Calculations on Al4N2AsSb [P-42m, #111] with r2SCAN yield a calculated energy gap of 0.00 eV.

Calculations on alpha-FePO4 [P3_121, #152] with r2SCAN (remark: not the ground state) yield a calculated energy gap of 2.18 eV.

With PBE, we obtain for K2IrMoO6 [P4/mmm, #123] a calculated energy gap of 0.00 eV.

Calculations on Cs2BaPbCl6 [P4/mmm] (at 2 GPa) with HSE06@PBE yield a calculated energy gap of 3.32 eV.

With PBEsol, we obtain for InP [P6_3mc, #186] (using the InAs cell parameters) (remark: doubtful: the gap is so narrow that the bands may be crossed or inverted) a calculated energy gap of 0.06 eV. In the lab, InP (P63mc) shows a band gap of 1.42 eV (nanostructure, 300 K, photoluminescence).

Calculations on HfSiC2 [R3m, #160] (+0.75% (0001) biaxial strain) with revPBE yield a calculated energy gap of 1.32 eV.

Calculations on 2H-SnS2 (shear strain of +3.6% between the [1-100] and [0001] directions) with GW (G₀W₀@PBE) yield a calculated energy gap of 1.94 eV. Experimentally, unstrained SnS2 (hexagonal, P-3m1) has a band gap of 2.3 eV.

Calculations on In3NTe3 [P-62m, #189] with PBEsol yield a calculated energy gap of 0.00 eV.

With PBE, we obtain for Ni9Al3C [P4/mmm] (+2.4% biaxial strain in the (001) plane) a calculated energy gap of 0.00 eV.

Calculations on MnFe5Ni6 [P4/mmm, #123] (using the MnPt5Ni6 cell parameters) with WC yield a calculated energy gap of 0.00 eV.

Calculations on CuSbTe2 [R3m, #160] with optB88-vdW yield a calculated energy gap of 0.00 eV.

Calculations on Cs3BiCl6 [Fm-3m] with PBEsol yield a calculated energy gap of 3.86 eV.

Calculations on BiSbTe3 [R3m] (-4.5% uniaxial strain along [11-20]) with PBE0 (remark: doubtful: the step to a band edge, which was taken from another method's bands, may not hold here) yield a calculated energy gap of 0.48 eV.

With revTPSS, we obtain for ordered Mg0.75Zn0.25Se [P3m1, #156] a calculated energy gap of 2.20 eV.

Calculations on rhombohedral CsGeI3 with MS2 yield a calculated energy gap of 0.94 eV. When CsGeI3 (R3m) is measured, the band gap is 1.63 eV.

With HSE06@PBE, we obtain for As2Te3 [C2/m, #12] (+1.6% [100] uniaxial strain, lateral dimensions fixed) a calculated energy gap of 0.57 eV. Experiment gives unstrained As2Te3 (C2/m) a band gap of 1.0 eV (298 K).

Calculations on La2Ru3Fe3Si4 [P2/m, #10] (uniaxial strain ∥ [010]: -1%) with PBE yield a calculated energy gap of 0.00 eV.

With LDA, we obtain for Li4CoCuIn2 [R3m, #160] a calculated energy gap of 0.00 eV.

Calculations on NaBiH6 [R-3, #148] (+1.5% (0001) biaxial strain) with r2SCAN (remark: doubtful: so small a gap may close between the k-points) yield a calculated energy gap of 0.09 eV.

Calculations on K3BaSe2I [P4/mmm, #123] (using the K3BaSe2Br cell parameters) with optB88-vdW yield a calculated energy gap of 0.76 eV.

Calculations on Cd4P2Se [P-6m2, #187] (using the Cd4As2Se cell parameters) with PBEsol yield a calculated energy gap of 0.00 eV.

Calculations on ScAl2N3 [Immm, #71] (using the GaAl2N3 cell parameters) with HSE06 yield a calculated energy gap of 2.48 eV.

Calculations on ZrSnS3Se [P3m1, #156] with vdW-DF2 yield a calculated energy gap of 0.75 eV.

Calculations on rock salt CaS with GW (G₀W₀@PBE) yield a calculated energy gap of 4.18 eV. Experiment gives it a band gap of 4.43 eV (NaCl type, single crystal, 2 K, indirect, X conduction band to Gamma valence band).

Calculations on GeTiO4 [F-43m, #216] (using the GeSiO4 cell parameters) with HSE06 yield a calculated energy gap of 6.99 eV.

With optB88-vdW, we obtain for Sb4O3S3 [C2, #5] a calculated energy gap of 1.49 eV.

With PBE, we obtain for Nb3Cr2N5 [C2/m] (+1.2% biaxial strain in the (100) plane) a calculated energy gap of 0.00 eV.

With LDA, we obtain for Ag2In2AsF [P4mm, #99] (external pressure of 10 GPa) a calculated energy gap of 0.00 eV.

Calculations on ordered Sn0.25Ge0.75O2 [C2/m, #12] with PBEsol yield a calculated energy gap of 1.21 eV.

With HSE06@PBE, we obtain for Y2GeSiO7 [Cm] (+2% uniaxial strain along [001]) a calculated energy gap of 6.35 eV.

With LDA, we obtain for SnZr2SiO8 [P-42m, #111] (external pressure of 7.5 GPa) a calculated energy gap of 2.79 eV.

With PBE, we obtain for CaPbZrTiO6 [Pm] (+3% biaxial strain in the (010) plane, other dimensions held) a calculated energy gap of 2.86 eV.